DFT results

Task: estimate the PET-OMat-S (machine-learned potential) result for Ti2PtPdSi2 (space group Pmn21).
Answer: ΔHf -0.92 eV atom⁻¹

Q: What does SCAN give for V3Cr3Si2 (space group R32) (remark: doubtful: it includes the strain energy of another functional's geometry)?
A: The ΔHf is -0.35 eV atom⁻¹.

Q: What does DFT (PBE) give for Sr4ZrTi3O12 (space group Im-3m)?
A: The ΔHf is -3.17 eV atom⁻¹.

Q: What does DFT (PBE) give for ordered InP0.25Sb0.75 (space group Cm) (remark: doubtful: it includes the strain energy of another functional's geometry)?
A: The ΔHf is -0.10 eV atom⁻¹.

Task: estimate the PET-OMAD-S (machine-learned potential) result for ordered Ti0.5Zr0.5C (space group P4/mmm).
Answer: ΔHf -0.83 eV atom⁻¹

Q: What does r2SCAN meta-GGA give for Hf2Mn (space group Fd-3m) (remark: doubtful: it includes the strain energy of another functional's geometry)?
A: The ΔHf is 0.06 eV atom⁻¹.

In the lab, In4Te3 (Pnnm) shows a formation enthalpy of -235.5 kJ/mol (powder, 298.15 K, bomb calorimetry of the reaction with Te to InTe).
Q: What does r2SCAN meta-GGA give for In4Te3 (space group R-3m) (remark: doubtful: it includes the strain energy of another functional's geometry)?
A: The ΔHf is -0.34 eV atom⁻¹.

Q: What does DFT (PBE) give for ordered Sn0.5Si0.5O2 (space group Cmmm)?
A: The ΔHf is -1.99 eV atom⁻¹.

Experimentally, Mg2Ge (Fm-3m) has a formation enthalpy of -27.53 kcal/mol (298 K).
Q: What does DFT (PBEsol) give for antifluorite Mg2Ge (space group Fm-3m)?
A: The ΔHf is -0.28 eV atom⁻¹.

Task: estimate the r2SCAN meta-GGA result for IrPtSi2 (space group P21/m) (remark: doubtful: it includes the strain energy of another functional's geometry).
Answer: ΔHf -0.78 eV atom⁻¹

Q: What does DFT (PBEsol) give for ZrVB4 (space group Immm)?
A: The ΔHf is -0.84 eV atom⁻¹.

Q: What does DFT-LDA give for Zr3CuPd3Si2 (space group P-62m) (remark: doubtful: it includes the strain energy of another functional's geometry)?
A: The ΔHf is -0.87 eV atom⁻¹.

Task: estimate the SevenNet-l3i5 (machine-learned potential) result for Cr4FeCoB4 (space group P4/m).
Answer: ΔHf -0.46 eV atom⁻¹

Task: estimate the MACE-MPA-0+D3(BJ) (machine-learned potential) result for W2MoS3Se3 (space group Cm).
Answer: ΔHf -0.78 eV atom⁻¹

Task: estimate the DFT (PBEsol) result for Fe3Co4Ni (space group Amm2).
Answer: ΔHf 0.06 eV atom⁻¹

Task: estimate the PET-OMat-S (machine-learned potential) result for a sheet of SnPtSe4 (space group P2/m) (1 layer) (remark: doubtful: it includes the strain energy of another functional's geometry).
Answer: ΔHf -0.39 eV atom⁻¹

Q: What does PET-OMat-S (machine-learned potential) give for CaNiZnP2 (space group I-4m2)?
A: The ΔHf is -0.61 eV atom⁻¹.

Q: What does DFT (PBEsol) give for a freestanding sheet of TiZr2S6?
A: The ΔHf is -1.49 eV atom⁻¹.

Q: What does r2SCAN meta-GGA give for ordered Sb2Se1.5Te1.5 (space group P2/m) (remark: doubtful: it includes the strain energy of another functional's geometry)?
A: The ΔHf is -0.18 eV atom⁻¹.

Task: estimate the DFT (PBE) result for EuGe2 (space group P6/mmm).
Answer: ΔHf -0.53 eV atom⁻¹

Measurements on SiO2 (P41212) find a formation enthalpy of -909.5 kJ/mol (α-cristobalite, 298 K).
Task: estimate the r2SCAN meta-GGA result for cristobalite SiO2 (space group P41212).
Answer: ΔHf -3.05 eV atom⁻¹

Q: What does r2SCAN meta-GGA give for Pt4BiSb7 (space group R3)?
A: The ΔHf is -0.49 eV atom⁻¹.

Task: estimate the DFT (PBE) result for GdRuPdSi2 (space group I-4m2).
Answer: ΔHf -0.90 eV atom⁻¹

Q: What does DFT-LDA give for a freestanding sheet of ordered W0.5Mo0.5Te2 (space group C2/m) (layer number N = 1) (remark: doubtful: it includes the strain energy of another functional's geometry)?
A: The ΔHf is -0.14 eV atom⁻¹.